DFT results

Task: estimate the PBE result for ordered HgS0.5Se0.5 in P3m1 (remark: without LO-TO splitting).
Answer: highest Γ-point phonon frequency 224 cm⁻¹

Q: What does PBEsol+U give for cubic PbHfO3 in Pm-3m?
A: The Poisson's ratio (Voigt–Reuss–Hill average) is 0.282, the aggregate compressional wave velocity V_P is 5.418 km/s, the speed of sound (shear waves, polycrystal) is 2.986 km/s and the Debye temperature (elastic) is 413.2 K.

Task: estimate the r2SCAN+rVV10 result for ordered CaSn0.5Ge0.5F4 in P4mm.
Answer: a 4.118 Å, unit cell dimension c 9.716 Å, mass density 4.267 g/cc and average nearest-neighbor distance ⟨d_NN⟩ 2.155 Å

Task: estimate the PBEsol result for TiNbN2 in P4/mmm (+1% strain along [001], no Poisson relaxation).
Answer: calculated band gap 0.0 eV

Q: What does LDA give for ScGa2AlO6 in R3 (biaxial ε_∥ = -0.75%, (0001) plane)?
A: The hole eff. mass (directional harmonic avg.) is 2.054 m_0, the elastic strain energy is 1.638 meV/atom and the mean in-plane stress (negative in compression) is -3.673 GPa.

Q: What does r²SCAN give for ilmenite-type MgSnO3 in R-3 (at 2.5 GPa)?
A: The hole eff. mass (directional harmonic avg.) is 1.847 m_0.

Task: estimate the r²SCAN result for cubic antiperovskite Ca3SiO.
Answer: V/N 21 A^3/atom
When Ca3SiO (Pnma) is measured, the volume is 20.98 Å³/atom (diffraction).

Q: What does PBEsol give for Hf2ZrNbO8 in Pmm2 (biaxial ε_∥ = +2%, (001) plane)?
A: The V/N is 11 A^3/atom.